Calculations on a neutral native Pb interstitial in rock-salt lead selenide (32-atom cell) with r2SCAN yield a maximum host-atom displacement Δr_max of 0.481 Å. With PBEsol, we obtain for monoclinic CdZnMg8O10 (C2/m) (remark: doubtful: it includes the strain energy of another functional's geometry) a heat of formation of -2.6 eV atom⁻¹. Calculations on neutral H in an interstitial position in monoclinic ordered W0.75Mo0.25Si2 (C2/m) (36-atom cell) with r2SCAN yield a maximum host-atom displacement Δr_max of 0.147 Å. With PBEsol, we obtain for neutral F in an interstitial position in tetragonal PbSiGe2 (P-4m2) (32-atom cell, from the pure elements) an E_form of -2.2 eV. Calculations on N replacing O (6-fold site) in tetragonal RuHfSr2O6 (I4/m) (16.7% N) with PBEsol yield a lattice parameter a of 5.625 Å, a cell length c of 8.056 Å, an average nearest-neighbor distance at the 2-coordinate dopant site of 1.981 Å and an atomic volume change ΔΩ/Ω0 of 0.569 %. Calculations on monoclinic Al3Cu2AgO6 (C2/m) with PBEsol yield a hole effective mass (harmonic mean over directions) of 1.405 mₑ. Calculations on the (100) face of orthorhombic Pt3Ta (Pmmn) (4.6 Å film) with PBEsol yield a D(E) averaged from about 0.2 eV below to about 0.2 eV above EF of 0.860 states/eV per atom. With r2SCAN, we obtain for the (10-10) face of trigonal Ni2Pd (P-3m1) (9.1 Å film) a total magnetic moment per atom of 0.6 μB per atom. With PBE0@PBE, we obtain for a (0001) film of SiO2 (about 7 Å thick) an E_vac − E_VBM of 10.2 eV. With LDA, we obtain for pyrite iridium diselenide a V/N of 18 Å^3/atom. In experiments on IrSe2 (Pnma), the volume is 19.35 Å³/atom (diffraction). Calculations on tetragonal La2AsN (P4/mmm) with MACE-MPA-0 (machine-learned potential) yield a V/N of 24 Å^3/atom. With PBEsol, we obtain for CdSnO2 (Cm) a theoretical E_gap of 0.9 eV. With PET-MAD-S 1.6 (machine-learned potential), we obtain for the (110) face of zinc-blende Sn0.5Ge0.5 (4.4 Å film, hydrogen-capped) an excess energy per unit surface area vs. the bulk and free H2 molecules of 0.506 J/m². Calculations on the (010) face of monoclinic SnPbTe2 (C2/m) (4.6 Å film) with r2SCAN+rVV10 (remark: doubtful: it includes the strain energy of another functional's geometry) yield an E_surf of 0.3 J/m². With PBE, we obtain for Sb replacing Te (site 4 of 4) in orthorhombic tungsten ditelluride (6.25% Sb) a D(E) averaged from about 0.4 eV below to about 0.4 eV above EF of 0.287 states/eV per atom. With PBE, we obtain for O replacing N (site 2 of 4) in orthorhombic Zn2Ca3BaN4 (Amm2) (1 in 12) a lattice parameter a of 5.337 Å, a b-axis lattice constant of 5.394 Å, a cell length c of 12.66 Å, an average nearest-neighbor distance at the doped site of 1.866 Å and an atomic volume change ΔΩ/Ω0 of 0.007 %. Calculations on the (10-10) face of hexagonal GaRhHf (P-62m) (12.5 Å film) with PET-OMAD-S (machine-learned potential) yield an E_surf of 2.0 J/m². Calculations on the neutral C vacancy (site 3 of 5) in monoclinic ordered Ge0.2Si0.8C (Cm) (30-atom cell) with PBE+D3(BJ) yield a net spin magnetic moment per cell of 1.996 μ_B and a maximum site-projected spin moment of 0.361 μ_B. Calculations on hexagonal Mg2RbCsBr3I3 (P-6m2) with PBEsol (remark: doubtful) yield a hole effective mass (harmonic mean over directions) of 0.677 mₑ. With HSE06@PBE, we obtain for the (111) face of cubic diamond (carbon) (10.3 Å film, hydrogen-capped) a theoretical minimum direct energy gap of 3.454 eV. As measured, bulk C (diamond, Fd-3m) has a smallest direct gap of 7.3 eV (Γ25'v to Γ15c). With PET-OMat-S (machine-learned potential), we obtain for HfZr2W3N6 (P-6) a compression modulus of 277 GPa. With RPBE, we obtain for the (11-20) surface of Al2PAs (R3m) (15.8 Å film) an E_vac − E_VBM of 5.4 eV. Calculations on W replacing Ti in C54 titanium disilicide (1 in 12) with PBEsol yield a D(E) averaged from about 0.4 eV below to about 0.4 eV above EF of 0.320 states/eV per atom. With PBE, we obtain for Ag substituting for Sr in SrPb3S2Se2 (R-3m) (1 in 4) a substitution energy E_sub of 4.6 eV. With HSE06, we obtain for B1 lead telluride a theoretical minimum direct energy gap of 1.051 eV. Experimentally, it has a smallest direct gap of 0.32 eV (rocksalt, 300 K, direct). Calculations on the (11-20) face of trigonal GaIn2PAs2 (P3m1) (8.4 Å film) with PBE yield an E_surf of 0.4 J/m². Calculations on Zn3CdO4 (P-43m) with r2SCAN (remark: doubtful: it includes the strain energy of another functional's geometry) yield a heat of formation of -1.5 eV atom⁻¹. With PBEsol, we obtain for the (111) face of cubic cesium hexabromoselenate (Cs2SeBr6) (Fm-3m) (12.3 Å film) an E_surf of 0.1 J/m². With PBEsol, we obtain for SiGe3 (P-4m2) a theoretical E_gap of 0.2 eV. With PBEsol, we obtain for the (010) face of orthorhombic tantalum pentoxide (Ta2O5) (Pmmn) (19.5 Å film) an E_surf of 0.8 J/m². Calculations on GaAlPSb (P3m1) with PBE yield a V/N of 26 Å^3/atom. Calculations on N substituting for O (site 2 of 4) in LaTaO4 (Cmc21) (1 in 16) with PBEsol (remark: doubtful) yield a maximum site-projected spin moment of 0.461 μ_B.